- rhombohedral ordered PbHf0.5Zr0.5O3 (space group No. 160), V_Pb^{0} (site 2 of 2), 30-atom supercell: DFT (PBEsol) (remark: doubtful: the moment doesn't fit the electron count, so bands are partly filled on this k-mesh) theoretical maximum gap around the Fermi energy 3.056 eV, theoretical occupied-unoccupied gap 0.000 eV
- tetragonal ordered PbZr0.5Ti0.5O3 (space group No. 107), V_O^{0} (next to 1 Ti), 30-atom supercell: r2SCAN meta-GGA theoretical maximum gap around the Fermi energy 1.297 eV, theoretical occupied-unoccupied gap 0.278 eV
- SnGe3TeSe3 (space group Pm): HSE06@PBE theoretical maximum gap around the Fermi energy 1.121 eV, theoretical occupied-unoccupied gap 1.121 eV
- γ-CuBr, S_Br, on 1 of 16 sublattice sites: PBE+D3(BJ) theoretical maximum gap around the Fermi energy 0.366 eV, theoretical occupied-unoccupied gap 0.000 eV [measured: undoped CuBr (F-43m): optical gap 2.97 eV (the lowest exciton, extrapolated to 0 K)]
- Li2HfO3 (space group C2/m), Nb substituting for Hf, 16.7% Nb: HSE06 hybrid DFT theoretical maximum gap around the Fermi energy 3.548 eV, theoretical occupied-unoccupied gap 1.696 eV
- Cs2MnS2 (space group Ibam): r2SCAN meta-GGA theoretical maximum gap around the Fermi energy 2.090 eV, theoretical occupied-unoccupied gap 2.090 eV
- trigonal ordered WS1.5Se0.5 (space group No. 156), S_Se^{0}, 24-atom supercell: HSE06@PBE theoretical maximum gap around the Fermi energy 1.457 eV, theoretical occupied-unoccupied gap 1.457 eV
- In2Al2P3As (space group Pmm2): r2SCAN+D3(BJ) theoretical maximum gap around the Fermi energy 1.710 eV, theoretical occupied-unoccupied gap 1.710 eV